Benchmark for zinc-blende HgSe (F-43m)

Debye temperature
- calculated, DFT-PBEsol: 146.6 K
- calculated, OFR2: 137 K
- calculated, vdW-DF-cx: 132 K
- calculated, DFT-PBE: 144.2 K
- calculated, PBE0: 156 K
- calculated, BLYP: 140 K
- calculated, DFT (LDA): 148 K
- calculated, r²SCAN+rVV10: 137 K
- calculated, DFT-r2SCAN: 143.6 K
- calculated, PET-MAD-S 1.6+D3(BJ) (machine-learned potential): 132.5 K
- calculated, revTPSS: 137 K
- calculated, PET-OMat-S (machine-learned potential): 149.1 K
- calculated, DFT-HSE06: 156 K
- calculated, HSE06+D3: 148 K
- expt.: 151 K (from elastic constants, 10 MHz pulse-echo elastic constants)
- expt.: 152 K (zinc blende, from elastic constants)
- expt.: 153 K (sphalerite, 0 K)